First-principles data

According to r²SCAN, orthorhombic Ga2Al2N3As (Cmm2) (remark: without LO-TO splitting) has an ω_max(Γ) of 587 cm⁻¹.
At the MACE-MPA-0 (machine-learned potential) level, rhombohedral Cs2MgC2O6 (R-3m) (remark: without LO-TO splitting) shows an ω_max(Γ) of 1357 cm⁻¹.
At the PET-OMAD-S (machine-learned potential) level, rhombohedral NbWCuAl3 (R3m) (remark: without LO-TO splitting) shows an ω_max(Γ) of 555 cm⁻¹.
At the HSE level, hexagonal Hf2GaB6 (P6/mmm) (remark: without LO-TO splitting) shows an ω_max(Γ) of 892 cm⁻¹.
According to GGA-PBEsol, tetragonal Ni5Au (P4/mmm) (remark: without LO-TO splitting) has an ω_max(Γ) of 280 cm⁻¹.
At the r2SCAN+D3(BJ) level, gamma-Ge3N4 (Fd-3m) (remark: without LO-TO splitting) shows an ω_max(Γ) of 865 cm⁻¹. Measurements on it find a highest zone-centre phonon of 856 cm⁻¹ (powder, Raman spectroscopy).
According to GGA-PBEsol, cubic CuZn3Te4 (P-43m) (+1% biaxial strain parallel to (110)) (remark: without LO-TO splitting) has an ω_max(Γ) of 186 cm⁻¹.
According to GGA-PBEsol, Y2CoAl3 (Cm) (remark: without LO-TO splitting) has an ω_max(Γ) of 355 cm⁻¹.
At the SOGGA level, tetragonal BaSr2InO (P4/mmm) (remark: without LO-TO splitting) shows an ω_max(Γ) of 211 cm⁻¹.
At the GAM level, trigonal ordered ZnS0.5Te0.5 (P3m1) (remark: without LO-TO splitting) shows an ω_max(Γ) of 299 cm⁻¹.
According to r²SCAN, tetragonal Co2PtNi (I4/mmm) (-3% biaxial strain parallel to (100)) (remark: without LO-TO splitting) has an ω_max(Γ) of 261 cm⁻¹.
At the r²SCAN level, Ba2Rh2Si3Ge3 (C2) (remark: without LO-TO splitting) shows an ω_max(Γ) of 329 cm⁻¹.